DFT results

1. IrCo5Al2 (Amm2): PBEsol formation energy from the elements -0.22 eV atom⁻¹
2. Zn2Cd2SSe3 (P-421m): PBEsol onset energy of strong light absorption (abs. coeff. 10/μm) 2.561 eV, spectral reflectance at 589 nm 24.40 %, 589 nm refractive index 2.918, extinction coefficient at 589 nm 0.297, 193 nm refractive index 1.963, extinction coefficient at 193 nm 1.825
3. ScInS3 (P2/m): r²SCAN harmonic mean of the directional hole effective masses 1.188 mₑ
4. C16H11IO (P1), under an applied pressure of 1 GPa: r2SCAN+D3(BJ) harmonic mean of the directional hole effective masses 2.595 mₑ
5. W5Ta (P4/mmm), -1% biaxial strain parallel to (001): SG4 volume 15.8 A^3/atom
6. AgNaIn2Te4 (I-42m): PET-OMat-S (machine-learned potential) volume 37.1 A^3/atom
7. FePtNiSi3 (Pmm2): r²SCAN mean density of states in a window of roughly ±0.2 eV centred on E_F 0.613 states/eV per atom
8. CdS (R3m): r²SCAN volume 25.4 A^3/atom; vs observed: CdS (F-43m): volume 24.81 Å³/atom (diffraction)
9. Ga3Al3N5As (Pmm2): SevenNet-0 (machine-learned potential) (remark: doubtful: it relaxed to a cell whose proportions differ from the given one's by over 8%) bulk modulus K 154 GPa
10. Nb2W5 (R-3m), +1% biaxial strain parallel to (11-20): MACE-MPA-0 (machine-learned potential) ΔE vs. the undeformed cell 4.726 meV/atom, direction-averaged in-plane stress σ_ip (positive for tension) 4.469 GPa
11. MgAgZn2Se4 (P1): PBEsol mean density of states in a window of roughly ±0.4 eV centred on E_F 0.409 states/eV per atom, relative energy E_rel (reference: I-42m ordering) -7.398 meV/atom
12. GeH4 (C2/c): rev-vdW-DF2 ΔE relative to P212121 126.0 meV/atom
13. HfWN2 (P-6), -0.8% biaxial strain in the (10-10) plane: MS1 mean density of states in a window of roughly ±0.4 eV centred on E_F 0.155 states/eV per atom
14. KBiZr2O6 (R3): r²SCAN C33 161.0 GPa, C44 61.94 GPa, VRH Poisson's ratio 0.235, v_L (polycrystal) 5.564 km s⁻¹, polycrystalline shear wave velocity 3.273 km s⁻¹, Debye temperature (elastic) 444.2 K
15. alpha-B (R-3m), +1.6% biaxial strain in the (11-20) plane: HSE06 unit-cell edge length a 4.931 Å, unit-cell parameter c 12.70 Å, ρ_calc 2.442 g/cm3, mean nearest-neighbour (NN) spacing 1.729 Å, shortest B nearest-neighbour distance 1.687 Å, maximum first-shell bond length around boron 2.040 Å; vs observed: unstrained B (α-rhombohedral, R-3m): a = 4.908, c = 12.567 Å; unstrained B (β-rhombohedral, R-3m): density 2340 kg/m³
16. MgZn4Se2Te3 (C2/m), under an applied pressure of 1.5 GPa: r²SCAN volume 21.7 A^3/atom
17. RbMnP (P4/nmm): PBEsol+SOC magnetic moment 0.54 μB/atom
18. Ga3Se2S (P3m1): PBE0-1/3 theoretical E_g 3.12 eV
19. Sc2RuNi (P4/mmm): HSE06 formation energy from the elements -0.70 eV atom⁻¹
20. MgCdSSe (R3m), same cell size and shape as MgZnSSe: HSE06 theoretical minimum direct band gap 2.443 eV, harmonic mean of the directional hole effective masses 0.463 mₑ
21. C18H12BrN3O3 (P-1): LDA (remark: doubtful: it includes the strain energy of another functional's geometry) formation energy from the elements -0.16 eV atom⁻¹
22. CsKGe2H6 (Pm): PBEsol harmonic mean of the directional hole effective masses 1.228 mₑ, G_VRH 6.37 GPa, modulus of elasticity (Hill average) 16.22 GPa, VRH Poisson's ratio 0.273, v_L (polycrystal) 2.646 km s⁻¹
23. Mn3Ag11 (C2/m): PBEsol ρ_calc 9.936 g/cm3, mean nearest-neighbour (NN) spacing 2.809 Å, unit-cell edge length a 9.042 Å, unit-cell edge length b 3.973 Å, unit-cell parameter c 12.69 Å, conventional-cell β 97.67 deg
24. cubic Sr2WCdO6: HSE06 theoretical minimum direct band gap 4.654 eV
25. Ni3Cu6Sn2Bi (P3m1): r²SCAN formation energy from the elements 0.12 eV atom⁻¹
26. SrMnSb2 (P4/nmm), +0.75% biaxial strain in the (001) plane: PET-OMat-S (machine-learned potential) volume 27.8 A^3/atom
27. CsScMnI6 (P312), +3% biaxial strain in the (0001) plane: B1WC theoretical E_g 3.07 eV
28. PrNiSi (P4/nmm): r²SCAN mean density of states in a window of roughly ±0.2 eV centred on E_F 1.366 states/eV per atom, spin polarisation near the Fermi level 60.76 %, maximum site-projected spin moment 2.029 Bohr magnetons
29. Pt3Ni4Ge4 (P3m1): r²SCAN formation energy from the elements -0.27 eV atom⁻¹
30. MnTaMoIr (F-43m): PBEsol formation energy from the elements -0.18 eV atom⁻¹
31. FePbSi (Ima2): PBEsol (remark: not the ground state) ρ_calc 9.878 g/cm3, mean nearest-neighbour (NN) spacing 2.548 Å, unit-cell edge length a 5.119 Å, unit-cell edge length b 6.250 Å, unit-cell parameter c 6.119 Å, avg. NN distance at the Si site (15 neighbors) 3.027 Å
32. Pt5Ni2 (I4/mmm), +1.5% strain along the [110] axis, no transverse cell relaxation: MACE-MPA-0 (machine-learned potential) ΔE vs. the undeformed cell 3.082 meV/atom, σ (uniaxial, tension positive) 4.478 GPa